Computed values

Ti$_{5}$VGa$_{6}$ (space group #71) / r2SCAN / cell volume per atom 15.2 Å3/atom
Ba$_{5}$Sr$_{7}$Ca (space group #12) / r2SCAN / cell volume per atom 59.7 Å3/atom
Cs3Ca2PaTe6 (space group C2/m) / r2SCAN+rVV10 / cell volume per atom 40.0 Å3/atom
BaNiCuP$_{2}$ (space group #119) / r2SCAN / cell volume per atom 18.8 Å3/atom
ZrPd$_{8}$In$_{2}$ (space group #12) / r2SCAN / cell volume per atom 16.2 Å3/atom
CsLiZnPo$_{2}$ (space group #119) / r2SCAN+rVV10 / cell volume per atom 32.9 Å3/atom
CaBiGaB2O7 (space group Cmm2) / r2SCAN / cell volume per atom 11.0 Å3/atom
ZrTe2At2 (space group P-1) / r2SCAN+rVV10 / cell volume per atom 37.2 Å3/atom
C7H16AgB11N4 (space group P-1) / r2SCAN+rVV10 / cell volume per atom 9.9 Å3/atom
Ba$_{6}$RhPtAu$_{2}$ (space group #146) / r2SCAN / cell volume per atom 40.7 Å3/atom
yttrium oxytelluride (space group #194) / r2SCAN / cell volume per atom 19.0 Å3/atom
LaMn4Ge6 (space group Cm) / r2SCAN / cell volume per atom 18.3 Å3/atom
YZr2Pb (space group Cmcm) / r2SCAN / cell volume per atom 26.2 Å3/atom
Rb$_{3}$Np$_{2}$PuTe$_{6}$ (space group #162) / r2SCAN+rVV10 / cell volume per atom 39.2 Å3/atom
La$_{12}$Ni$_{5}$Zn (space group #71) / r2SCAN / cell volume per atom 28.4 Å3/atom
SrAg6In6 (space group Immm) / r2SCAN / cell volume per atom 21.5 Å3/atom
YZrAl$_{2}$ (space group #47) / r2SCAN / cell volume per atom 21.2 Å3/atom
TlScF$_{4}$ (space group #15) / r2SCAN / cell volume per atom 16.4 Å3/atom
Cr$_{4}$AlSiC$_{2}$ (space group #187) / r2SCAN / cell volume per atom 11.0 Å3/atom
EuVSiO5 (space group P-1) / r2SCAN+U / cell volume per atom 11.7 Å3/atom
Li$_{6}$PdH$_{8}$ (space group #225) / r2SCAN / cell volume per atom 8.6 Å3/atom
ordered Ta$_{0.6}$Nb$_{0.4}$ (space group #139) / r2SCAN / cell volume per atom 18.0 Å3/atom
HfTi$_{2}$NiPd$_{3}$As$_{4}$ (space group #6) / r2SCAN / cell volume per atom 16.6 Å3/atom
RbKSiS$_{3}$ (space group #12) / r2SCAN+rVV10 / cell volume per atom 27.7 Å3/atom
K5CrCl8 (space group Cmmm) / r2SCAN+U+rVV10 / cell volume per atom 32.6 Å3/atom
BaIrIn$_{5}$ (space group #123) / r2SCAN / cell volume per atom 25.9 Å3/atom
La$_{2}$MgSn$_{9}$ (space group #123) / r2SCAN / cell volume per atom 26.9 Å3/atom
CsCeF5 (space group P21/c) / r2SCAN / cell volume per atom 17.3 Å3/atom [measured: volume 17.29 Å³/atom (295 K, diffraction)]
Li$_{3}$Cu$_{3}$MnO$_{8}$ (space group #166) / r2SCAN+U / cell volume per atom 9.2 Å3/atom
VPt8Zn2 (space group C2/m) / r2SCAN / cell volume per atom 14.8 Å3/atom
Rb$_{2}$InWF$_{6}$ (space group #225) / r2SCAN+U / cell volume per atom 19.8 Å3/atom
Ta$_{2}$O$_{3}$(TeO$_{3}$)$_{2}$ (space group #14) / r2SCAN / cell volume per atom 14.9 Å3/atom [measured: volume 14.55 Å³/atom (diffraction)]